Calculations on a neutral missing N atom (V_N) in GeLaNNi (space group P4/nmm) with r²SCAN yield a vacancy-induced change in total magnetic moment of 0.33 μ_B.
Calculations on P4SiSnZn2 (space group I-4) with r²SCAN yield an ion-clamped dielectric constant (r²SCAN) of 9.99.
With r²SCAN+rVV10, we obtain for BiS3Sc (space group R3c) an average electron effective mass of 0.99 m_e.
With r²SCAN+rVV10, we obtain for BaTl2Y (space group P4/mmm) a bulk modulus B of 43 GPa.
With r²SCANh, we obtain for Al2O11Te4 (space group P21) (non-spin-polarized) a theoretical VBM–CBM gap of 4.01 eV.
With r²SCAN, we obtain for a CCo2GeSc(110) slab (space group Cmcm) (non-spin-polarized) a γ_surf of 2.11 J/m^2.
Experiment gives Sr3Ti2O7 (I4/mmm) a band gap of 3.44 eV (powder, 295 K, diffuse reflectance). Calculations on Ruddlesden–Popper Sr3Ti2O7 (space group I4/mmm) with HSE yield a theoretical lowest direct bandgap of 3.76 eV, a theoretical band-gap energy (incl. SOC) of 3.47 eV, a calculated density of 5.08 g/cm3 and a signed distance to the hull of all other phases (positive above) of -2 meV atom⁻¹.
Calculations on an Al5Sb3Te3(111) slab (space group Cm) with r²SCAN+rVV10 (remark: may be polar) yield a γ_surf of 0.73 J/m^2.